First-principles data

compound  space group  system  experimental value  functional  remark  result
YScInN3  C2/m  -  -  PET-OMat-S (machine-learned potential)  -  average volume per atom 13.1 Å³/atom
ordered LuTa$_{0.5}$Nb$_{0.5}$O$_{4}$  No. 3  neutral point defect $\mathrm{Nb_{Lu}}$ (site 2 of 2), 24-atom supercell, elemental reference states  -  PET-OMat-S (machine-learned potential)  -  energy of formation 5.36 eV
Hf4Se3Te5  P3m1  Sb substituting for Te (site 1 of 5), 1 in 15  -  MACE-MPA-0 (machine-learned potential)  doubtful: it includes the strain energy of another functional's geometry  ΔE$_{sub}$ 1.49 eV
Sn$_{2}$Si$_{2}$Ge$_{3}$C  No. 8  -  -  r2SCAN meta-GGA  doubtful: it includes the strain energy of another functional's geometry  formation energy 0.42 eV per atom
ordered In$_{0.5}$Al$_{0.5}$As$_{0.5}$Sb$_{0.5}$  No. 160  (11-20) surface plane, 5.9 Å thick  -  DFT-LDA  -  surface formation energy 0.66 J m⁻²
Y3LuO6  Cm  -  -  MACE-MPA-0 (machine-learned potential)  -  average volume per atom 13.6 Å³/atom
RuIrGeSi  P4mm  (110) surface, 6.2 Å film  -  GGA-PBEsol  -  average nearest-neighbor distance ⟨d$_{NN}$⟩ 2.469 Å; slab thickness between the outermost nuclei 4.456 Å; closest atom–atom distance 2.374 Å
rock-salt scandium monosulphide  No. 225  (110) surface plane, 9.1 Å thick  -  r2SCAN meta-GGA  -  work function φ 2.93 eV
wurtzite zinc(II) sulfide  No. 186  point defect $\mathrm{P_{S}}$, 1 in every 18 substituted  undoped ZnS (2H, P63mc): band gap 3.91 eV (2 K, gap at Gamma)  mBJ  -  calculated largest E$_{g}$ near the Fermi energy 3.277 eV; calculated ε(lowest unoccupied) − ε(highest occupied) 0.000 eV
Si3CGe2  I-4m2  (100) surface, 7.2 Å film  -  GGA-PBEsol  -  DOS within ~0.2 eV of E$_{F}$ 0.243 states/eV per atom
NaLi$_{2}$H$_{3}$  No. 164  (10-10) surface plane, 10.5 Å thick  -  DFT-LDA  doubtful: it includes the strain energy of another functional's geometry  surface formation energy 0.91 J m⁻²
Au2AgSn  Cmcm  -  -  GGA-PBEsol  -  average volume per atom 18.6 Å³/atom
CuAu-ordered In$_{0.5}$Ga$_{0.5}$P  -  -  -  PW91  doubtful: it includes the strain energy of another functional's geometry  ΔE$_{mix}$ vs. F-43m GaP and F-43m InP 25.21 meV atom⁻¹
Co3Pd2  -  (001) film, about 8 Å thick ({210} on the underlying cubic axes)  -  GGA-PBEsol  -  DOS within ~0.2 eV of E$_{F}$ 1.179 states/eV per atom; near-E$_{F}$ spin polarization -73.25 %; maximum spin magnetic moment on a single atom 1.943 μ_B
Zr$_{2}$SnPtS$_{8}$  No. 12  -  -  rev-vdW-DF2  -  calculated electronic band gap 0.39 eV
CdZn4Se5  I-4m2  (100) surface, 4.1 Å film  Cd0.2Zn0.8Se (alloy, zincblende, F-43m): band gap 2.37 eV (film, 300 K, spectroscopic ellipsometry)  GGA-PBE  -  calculated electronic band gap 2.11 eV
PdCrO2  C2/m  neutral O vacancy, 32-atom cell, from the pure elements  -  r2SCAN meta-GGA  doubtful: it includes the strain energy of another functional's geometry  energy of formation 4.34 eV
NiCu2  Immm  (100) surface, 3.7 Å film  -  EAM (force field)  -  surface formation energy 2.66 J m⁻²
MnPdNiAl  No. 99  (110) surface plane, 4.2 Å thick  -  GGA-PBE  -  surface formation energy 1.44 J m⁻²
CoNi$_{2}$Si$_{6}$  No. 164  -  -  GGA-PBEsol  -  formation energy -0.53 eV per atom
TaSnSe$_{4}$  No. 10  point defect $\mathrm{Ga_{Sn}}$, 1 in every 4 substituted  -  PBE+D3(BJ)  -  ΔE$_{sub}$ -0.04 eV
Mn$_{2}$SbBi  No. 187  (11-20) surface plane, 8.4 Å thick  -  PW91  -  DOS within ~0.2 eV of E$_{F}$ 0.572 states/eV per atom; near-E$_{F}$ spin polarization -11.09 %; maximum spin magnetic moment on a single atom 3.610 μ_B
3R-MoS2  R3m  sheet, 3 layers  MoS2 (P63/mmc): electron affinity 4 eV  PBE+D3(BJ)  doubtful  EA 4.37 eV
A15 Nb$_{3}$Ga  -  -  -  r2SCAN meta-GGA  -  DOS within ~0.4 eV of E$_{F}$ 1.196 states/eV per atom
Fe2Pt3Ni3  P4mm  Au substituting for Ni (next to 4 Fe, 6 Ni and 2 Pt), 8.33% Au  -  GGA-PBEsol  -  DOS within ~0.4 eV of E$_{F}$ 0.987 states/eV per atom; near-E$_{F}$ spin polarization -50.19 %; net magnetic moment of the simulation cell (spin only) 36.25 μ_B; maximum spin magnetic moment on a single atom 3.049 μ_B
La$_{2}$ScAlO$_{6}$  No. 148  (11-20) surface plane, 5.6 Å thick  -  GGA-PBE  -  calculated minimum direct band gap 3.808 eV
Zr$_{5}$CN$_{4}$  No. 139  (110) surface plane, 4.6 Å thick  -  SevenNet-l3i5 (machine-learned potential)  -  surface formation energy 1.28 J m⁻²
Bi2InSbTe6  -  neutral Te vacancy (site 5 of 6) in a sheet, 20-atom cell  -  HSE06 hybrid DFT  doubtful  E$_{vac}$ − E$_{VBM}$ 4.84 eV
Mg$_{5}$Pb  No. 189  (10-10) surface plane, 19.3 Å thick  -  GGA-PBEsol  -  DOS within ~0.2 eV of E$_{F}$ 0.510 states/eV per atom
InGaNAs  No. 156  neutral point defect $\mathrm{In_{Ga}}$, 36-atom supercell, elemental reference states  -  r2SCAN meta-GGA  doubtful: it includes the strain energy of another functional's geometry  energy of formation -0.32 eV
ordered WSe$_{1.75}$Te$_{0.25}$  No. 6  -  -  PBE+D3(BJ)  -  formation energy -0.48 eV per atom
ordered WGe$_{0.4}$Si$_{1.6}$  No. 107  -  -  PET-MAD-S 1.6 (machine-learned potential)  -  modulus of rigidity (Hill average) 169.7 GPa; Hill-averaged Young's modulus 394.5 GPa; second-order elastic constant C$_{11}$ 363.6 GPa; second-order elastic constant C$_{12}$ 111.3 GPa; second-order elastic constant C$_{13}$ 86.64 GPa; second-order elastic constant C$_{33}$ 463.4 GPa